Computed values

| compound | space group | system | method | result | measured |
|---|---|---|---|---|---|
| CaMn2SnO6 | Amm2, no. 38 | - | PBE+U | highest spin moment of any atom 3.760 μ_B | - |
| KVRe2O8 | P-3m1, no. 164 | - | PBE+U | highest spin moment of any atom 2.420 μ_B | - |
| NaMnAs | P4/nmm, no. 129 | under biaxial strain of +1.2% in the (110) plane | PBEsol | highest spin moment of any atom 3.350 μ_B; total energy per atom referenced to zero strain 1.379 meV/atom; average in-plane stress (tensile positive) 1.026 GPa | unstrained NaMnAs (PbFCl type, P4/nmm): ordered moment = 4.01 μB (for Mn, extrapolated to 0 K) |
| Eu5Al2Sb6 | Pbam | - | PBE+U | highest spin moment of any atom 6.740 μ_B | - |
| LiCoF4 | I41/amd, no. 141 | - | PBE+U | highest spin moment of any atom 3.207 μ_B | LiCoF4 (P21/c): ordered moment = 3.62 μB (for Co, 2 K, neutron powder diffraction) |
| BaMn6Ni3P5 | P63/mmc, no. 194 | - | PBE | highest spin moment of any atom 0.910 μ_B | - |
| Mn4Se3Te | Pmm2, no. 25 | uniaxial [100] strain of -3.6%, laterally clamped | optB88-vdW+U | highest spin moment of any atom 4.403 μ_B | - |
| V6ReO12 | R-3, no. 148 | - | r2SCAN | highest spin moment of any atom 1.740 μ_B | - |
| CoO | I-4m2, no. 119 | sheared by +2.4% between the [110] and [001] axes | PBE | highest spin moment of any atom 2.139 μ_B; total energy per atom referenced to zero strain 0.947 meV/atom; shear stress τ 1.146 GPa | unstrained CoO (Fm-3m): ordered moment = 3.8 μB (for Co, bulk) |
| Hf2VTiO8 | Pmm2, no. 25 | - | HSE06 | highest spin moment of any atom 0.835 μ_B | - |
| Rb4MnFe3F12 | Cmmm, no. 65 | - | r2SCAN | highest spin moment of any atom 4.640 μ_B | - |
| Mg2MnAs2O9 | I4cm, no. 108 | - | r2SCAN | highest spin moment of any atom 2.490 μ_B | - |